Computed values

rev-vdW-DF2 run on Sn4As3 (R-3m) finished: ΔHf = -0.1 eV per atom
revPBE run on NaCl-type TmAs finished: volume = 24 Å³/atom; vs lab value: volume = 23.28 Å³/atom (diffraction)
HSEsol run on K3B6O10Cl (R3m) finished: calculated direct band gap = 6.89 eV
AM05 run on RbCoF3 (Pm-3m) finished: spin magnetic moment of Co = 2.47 Bohr magnetons; vs lab value: RbCoF3 (phase not stated): ordered moment = 3 μB (for Co, 4.2 K)
optB88-vdW run on theta-Fe4Al13 finished: ΔHf = -0.4 eV per atom
DFT-HSE06 run on CoGa2O4 (Imma), on the r2SCAN+rVV10 structure (remark: on the structure from r²SCAN+rVV10) finished: electronic dielectric constant = 3.89
r2SCAN0 run on B2 YIr (Pm-3m) finished: spin magnetic moment of Ir = 0.49 Bohr magnetons
PBE0 run on PbFCl-type SrClF finished: ΔHf = -3.4 eV per atom
rVV10 run on cyanospinel K2Cd(CN)4 finished: ΔHf = -0.1 eV per atom
rVV10 run on MnTiO3-I (remark: without LO-TO splitting) finished: highest Γ-point phonon frequency = 616 cm-1; vs lab value: highest zone-centre phonon = 684 cm⁻¹ (ilmenite, ceramic, 300 K, Raman spectroscopy)
SCAN run on LiCu3TiS4 (P-43m) finished: length of lattice vector a = 5.456 angstrom; vs lab value: a = 5.506 Å (single crystal, 293 K, single-crystal X-ray diffraction)
revPBE+D3, Reuss's bound, as under hydrostatic pressure run on dolomite CaMg(CO3)2 (R-3) finished: compression modulus = 86 GPa; vs lab value: bulk modulus = 94.1 GPa (dolomite, single crystal, high-pressure single-crystal X-ray diffraction)
PBE0 run on PtSe2 (P-3m1), on the r2SCAN structure (remark: it relaxed far from the starting structure) finished: calculated energy band gap = 1.4 eV; vs lab value: PtSe2 (1T, P-3m1): band gap = 0.62 eV (film, bilayer, scanning tunneling spectroscopy)
PBE+D3 run on NaMnF3 (Pnma) (remark: in its own antiferromagnetic order) finished: magnetic moment per atom = 0.0 μB/atom
LAK run on dwornikite (NiSO4·H2O) (remark: in its own antiferromagnetic order) finished: magnetic moment per atom = 0.0 μB/atom
DFT-r2SCAN run on Ca2Ge (Pnma) finished: volume = 28 Å³/atom; vs lab value: Ca2Ge (P63mc): volume = 31.39 Å³/atom (diffraction)